[PBEsol] AlGaNP (#26): volume = 15 Å³/atom
[HSE06] Be₃CdS₄ (#215): volume = 17 Å³/atom
[PET-MAD-S 1.6 (machine-learned potential)] CdSnAs₂ (cadmium tin diarsenide) (#43): volume = 28 Å³/atom
[r2SCAN] Ge₂Y (#70): volume = 22 Å³/atom
[HISS] La2AlGaO6 (P21/c): volume = 11 Å³/atom
[PBEsol] CSbTi₂ (#166): volume = 15 Å³/atom
[PBEsol] CaMg6Zn6 (P6/mmm): volume = 18 Å³/atom
[PBEsol] Cu₃Na₃P₂S₄Se₄ (#1): volume = 22 Å³/atom
[HSE06] Cd2HgTe3 (Cmc21): volume = 35 Å³/atom
[r2SCAN] Ca2Sn2Se3S (I4/mmm): volume = 26 Å³/atom
[r2SCAN] Cu₂Se₃Si (#9): volume = 21 Å³/atom
[BEEF-vdW] Co₃CuMn₂Ni₂ (#69) (remark: doubtful): volume = 12 Å³/atom
[LDA] AuBr₂ClK₂Rb₂ (#10): volume = 34 Å³/atom
[PET-OMat-S (machine-learned potential)] GaInPd₄Sr₂ (#15): volume = 24 Å³/atom
[PET-OMAD-S (machine-learned potential)] AgSbSe (#62): volume = 28 Å³/atom
[r2SCAN] Pd₄TiV (#12): volume = 15 Å³/atom
[PET-OMat-S (machine-learned potential)] AlAu₂Ga₃Mn₂Rh₄Ti₄ (#42): volume = 14 Å³/atom
[rVV10] Br₂ClY (#12): volume = 33 Å³/atom
[HSE06] La₂O₅Te₂Zr₂ (#139): volume = 21 Å³/atom
[MACE-MPA-0 (machine-learned potential)] Pb2TiNbO6 (P4/mmm): volume = 13 Å³/atom
[r2SCAN+D3(BJ)] Mo₃Nb₃Si₂ (#155): volume = 15 Å³/atom
[HSE06] BCuSSe (#24): volume = 16 Å³/atom
[PBEsol] AgSe₃Sn₂ (#71): volume = 24 Å³/atom
[r2SCAN] O₄RhSb (#109): volume = 11 Å³/atom
[PET-MAD-S 1.6 (machine-learned potential)] Pb4SSeTe2 (C2/m): volume = 32 Å³/atom
[r2SCAN] AsLi₂S₂Se₂Tl (#42): volume = 24 Å³/atom
[PET-OMat-S (machine-learned potential)] K2NiTe2 (C2/m): volume = 32 Å³/atom
[PBEsol] Ga₂ScZn₄ (#10): volume = 16 Å³/atom
[SevenNet-0 (machine-learned potential)] NiAgCu5 (I4mm): volume = 13 Å³/atom
[PET-OMat-S (machine-learned potential)] RhSb₂ (rhodium diantimonide) (#14): volume = 23 Å³/atom; vs measured: volume 21.58 Å³/atom (diffraction)
[PBEsol] PtRuSnTi (#44): volume = 16 Å³/atom
[PBEsol] Au₆RhZr₂ (#12): volume = 17 Å³/atom